Benchmark for CdH10C8O12 (P-1)

Volume
- calculated, r²SCAN+rVV10: 9.44 Å³/atom
- lab: 9.99 Å³/atom (291 K, diffraction)